1. alpha-MgH2 (P42/mnm): r2SCAN0 computed energy gap 6.01 eV
2. tetrahedrite Cu12Sb4S13: BLYP computed energy gap 0.00 eV
3. LiCu3TiS4 (P-43m), at the r2SCAN geometry: DFT-HSE06 computed energy gap 2.58 eV [lab value: band gap = 2.23 eV (powder, diffuse reflectance)]
4. Bi3(TeO6)(BO3) (P63), on the r2SCAN structure: GLLB-SC computed energy gap 4.71 eV
5. HoPO4 (I41/amd): DFT-r2SCAN (remark: 4f levels left out) computed energy gap 6.87 eV
6. Ba4Ge3S9Cl2 (P63), on the r2SCAN+rVV10 structure: HSE06 with spin-orbit coupling computed energy gap 3.76 eV [lab value: band gap = 2.91 eV (hexagonal)]
7. EuZnGeS4 (Fddd): revPBE+D3 computed energy gap 0.00 eV [lab value: EuZnGeS4 (orthorhombic, Fdd2): band gap = 2.26 eV (single crystal)]
8. alpha-Zn3P2, at the r2SCAN geometry: LC-ωPBE computed energy gap 5.41 eV [lab value: band gap = 1.5 eV (tetragonal, direct)]
9. FeTe2O5Br (P21/c): revTPSS computed energy gap 1.19 eV
10. γ-Ge3N4 (Fd-3m), on the r2SCAN structure: QSGW computed energy gap 4.33 eV
11. ZnSnSb2 (I-42d): PBE+D3 computed energy gap 0.00 eV [lab value: band gap = 0.4 eV (chalcopyrite, 298 K)]
12. marcasite RuP2, at the r2SCAN geometry: B3LYP computed energy gap 1.46 eV [lab value: optical gap = 1.0 eV (298 K, approximate, sintered sample, diffuse reflectance)]
13. RbPSe6 (Pca21): HSEsol computed energy gap 2.76 eV
14. Mn7SiO12 (I41/acd): DFT-r2SCAN computed energy gap 0.38 eV
15. AuCl3 (P21/c): r2SCAN+rVV10 computed energy gap 1.40 eV
16. Bi2O2Se (I4/mmm): r2SCANh computed energy gap 1.31 eV
17. cubic spinel CdIn2O4: vdW-DF-cx computed energy gap 1.01 eV
18. Dy2S3 (Pnma), on the r2SCAN structure: DD-r2SCANH (remark: 4f levels left out) computed energy gap 1.76 eV [lab value: band gap = 1.77 eV (orthorhombic)]
19. downeyite (SeO2): LAK computed energy gap 4.11 eV
20. inverse spinel MgFe2O4 (Imma), at the r2SCAN+U geometry: G0W0@r2SCAN with spin-orbit coupling computed energy gap 2.19 eV
21. LiBa4Ga5Se12 (P-421c), structure from r2SCAN with the rVV10 vdW correction: B3LYP computed energy gap 3.23 eV
22. Tl3AsSe3 (R3m), structure from r2SCAN with the rVV10 vdW correction: LC-ωPBE computed energy gap 4.93 eV [lab value: band gap = 1.3 eV]
23. chalcopyrite AgInSe2 (I-42d): BLYP computed energy gap 0.00 eV [lab value: band gap = 1.24 eV (chalcopyrite, 300 K)]
24. SrB6 (Pm-3m): r2SCAN0 computed energy gap 1.13 eV [lab value: band gap = 1.0 eV (cubic hexaboride (CaB6 type), 20 K, ARPES)]
25. Zn2Te3O8 (C2/c): PBE0 computed energy gap 5.57 eV [lab value: band gap = 3.75 eV (single crystal, optical absorption)]
26. spinel Er2CdS4, at the r2SCAN geometry: HLE17 (remark: 4f levels left out) computed energy gap 1.86 eV [lab value: optical gap = 1.8 eV (spinel, approximate, optical absorption)]
27. CrOCl (Pmmn), on the r2SCAN+U+rVV10 structure: B3LYP computed energy gap 3.49 eV [lab value: band gap = 3.2 eV]
28. antifluorite Mg2Ge, at the r2SCAN geometry: B3LYP computed energy gap 1.22 eV [lab value: band gap = 0.54 eV (antifluorite, 298 K)]
29. cubic perovskite CsCaCl3 (Pm-3m), on the r2SCAN+rVV10 structure: DFT-HSE06 computed energy gap 6.86 eV
30. Bi2Mo3O12 (P21/c), at the r2SCAN geometry: r2SCAN0 computed energy gap 4.63 eV [lab value: band gap = 2.88 eV]
31. Cs2CuNbSe4 (Fddd), structure from r2SCAN with the rVV10 vdW correction: HLE17 computed energy gap 1.87 eV
32. stibnite Sb2S3 (Pnma): HSE06+D3 computed energy gap 1.68 eV [lab value: band gap = 1.7 eV (orthorhombic, 300 K)]